Simulation summary

crystal	space group	functional	remark	calculated band gap [eV]	experiment
B2 IrAl	-	r2SCAN meta-GGA	-	0.00	-
LaCrO3	Pnma	HSE06 hybrid DFT	-	4.41	band gap = 3.21 eV (powder)
Cs2ZrF6	P-3m1	HSE06 hybrid DFT	-	9.22	-
Y4Zr3O12	P-1, #2	r2SCAN meta-GGA	-	4.70	-
InMo3Te3	P6_3/m, #176	HSE06 with spin-orbit coupling	-	0.00	band gap = 0 eV (a metal, no gap)
Na2S	P6_3/mmc, #194	HSE06 hybrid DFT	-	2.75	-
Rb2LiNbSe4	Fddd, #70	HSE06 hybrid DFT	-	2.46	-
tetragonal ZrOS	P4/nmm	HSE06 hybrid DFT	-	1.66	-
CdPo	F-43m	HSE06 hybrid DFT	without spin-orbit coupling	0.18	-
Co2Al3	I4/mmm, #139	r2SCAN meta-GGA	-	0.00	-
MgCdSeS	P3m1	HSEsol	-	2.35	-
SnSiO4	I-4	r2SCAN meta-GGA	-	3.97	-
Sr2Sc2O5	C2/m, #12	GW (G0W0 from r²SCAN)	-	5.80	-
NaSrVO4	Cmcm, #63	r2SCAN meta-GGA	-	4.05	-
La2Hf2O7	Cmc21	G0W0 with spin-orbit coupling	-	6.75	La2Hf2O7 (Fd-3m): band gap = 5.6 eV (film, photoconductivity)
LiCaBr3	P2_1/m, #11	HSE06 hybrid DFT	-	5.97	-
ordered CdTe0.5Se0.5	P-4m2, #115	HSE06+D3	-	1.42	-
MgBeS2	I-42d, #122	HSE06 hybrid DFT	-	4.18	-
NaScTiO4	Pmc21	HSE06 hybrid DFT	-	4.26	-
Cu2InBS4	I-4	HSE06 hybrid DFT	-	2.44	-
Rb3AuGe4	Pmmn, #59	evGW0	-	1.70	-
Tl3SiTe3	P-1, #2	G0W0 with spin-orbit coupling	-	1.51	-
C9H11O2N3S	Cc, #9	HSE06 hybrid DFT	-	3.36	-
Al2Se3	Cc, #9	HSE06 hybrid DFT	-	2.90	band gap = 3.1 eV (α, monoclinic)
RbNaO	P4/nmm	HSE06 hybrid DFT	-	3.68	-
Na2BaTa2O7	I4/mmm, #139	HSE06 hybrid DFT	-	3.56	-
Sb2TeSe2	R-3m, #166	r²SCAN+rVV10	-	0.51	-
BaSe2S	P2_1, #4	HSE06 hybrid DFT	-	2.08	-
W2B	I4/mcm, #140	r2SCAN meta-GGA	-	0.00	band gap = 0 eV (a metal, no gap)
CaTeO3	P2_1, #4	HSE06 hybrid DFT	-	4.42	-
LiMgVO4	Cmcm, #63	HSE06 hybrid DFT	-	5.06	band gap = 3.43 eV (powder, UV-Vis diffuse reflectance)
MgAl2Se4	I-4	HSE06 hybrid DFT	-	3.78	-